Calculated properties

When Al2CO [R-3m] is calculated with r2SCAN+rVV10, the volume per atom is 9.9 A^3/atom.
As measured, BeO (P63mc) has a volume of 6.90 Å³/atom (diffraction). When wurtzite BeO [P63mc] is calculated with DFT (r2SCAN), the volume per atom is 6.8 A^3/atom.
We ran Stillinger-Weber (force field) on Hg7S3SeTe3 [R3m] and found that its volume per atom is 28.9 A^3/atom.
We ran WC on TlGeSbCl₆ [P312, #149] and found that its volume per atom is 31.0 A^3/atom.
We ran DFT (r2SCAN) on BaPH [R3m, #160] and found that its volume per atom is 24.8 A^3/atom.
As measured, AgAl (R-3m) has a volume of 17.18 Å³/atom (diffraction). We ran DFT (r2SCAN) on AgAl [P2₁3, #198] and found that its volume per atom is 16.6 A^3/atom.
We ran DFT-LDA on CdSiPAs [I2₁2₁2₁, #24] and found that its volume per atom is 21.8 A^3/atom.
We ran r2SCAN+D3(BJ)-ATM on LaLuV₂O₈ [I-4m2, #119] and found that its volume per atom is 13.9 A^3/atom.
We ran r2SCAN+rVV10 on PtCu₃Ag₂ [P-3m1, #164] and found that its volume per atom is 14.0 A^3/atom.
When SrAuAs [P-6m2, #187] is calculated with AM05, the volume per atom is 24.5 A^3/atom.
We ran r2SCAN+SOC on Na₂In₃Br₂Cl₃ [Cm, #8] and found that its volume per atom is 29.7 A^3/atom.
When Al4PAs2Sb [P-4m2] is calculated with hybrid DFT (HSE06), the volume per atom is 23.8 A^3/atom.